Simulation summary

| formula | space group | system | functional | remark | result | lab value |
|---|---|---|---|---|---|---|
| In1 K1 P2 S7 | C2, No. 5 | - | DFT-PBE | - | unit-cell parameter a 8.908 Å; unit-cell parameter b 10.15 Å; unit-cell parameter c 6.805 Å | a = 8.751, b = 9.969, c = 6.315 Å (X-ray diffraction on a twinned crystal, on the paper's own axes) |
| C1 Pb1 S1 Si1 | R3m, No. 160 | two-dimensional (2D) nanosheet, layer count 1 | DFT (r2SCAN) | doubtful: it includes the strain energy of another functional's geometry | ΔE_f 0.4 eV atom⁻¹ | - |
| Ge1 O4 Sn1 | Cmmm, No. 65 | (100) slab, 13.1 Å thick film | RPBE | - | CBM depth below vacuum 7.1 eV | - |
| Al4 As4 Ga1 P1 | R3m, No. 160 | (11-20) slab, 8.0 Å thick film | PBEsol+D3(BJ)-ATM | - | surface energy σ 1.0 J/m^2 | - |
| manganese selenophosphate | R-3, No. 148 | two-dimensional (2D) nanosheet, 2L | DFT (LDA) | not the ground state | density of states within about 0.2 eV of the Fermi energy 0.412 states/eV per atom; spin polarization P close to the Fermi level 45.70 %; maximum spin magnetic moment on a single atom 4.220 μB | - |
| C1 Hf1 N1 Zr1 | R3m, No. 160 | - | DFT-PBE | - | density of states within about 0.4 eV of the Fermi energy 0.235 states/eV per atom | - |
| Li4MgHg2Ge | R3m | Al substituting for Hg (8-fold site), 1 in 8 | DFT (r2SCAN) | - | density of states within about 0.4 eV of the Fermi energy 0.220 states/eV per atom | - |
| PdNiIn3 | P3m1 | (11-20) surface, 8.9 Å film | DFT-PBE | - | density of states within about 0.2 eV of the Fermi energy 0.439 states/eV per atom | - |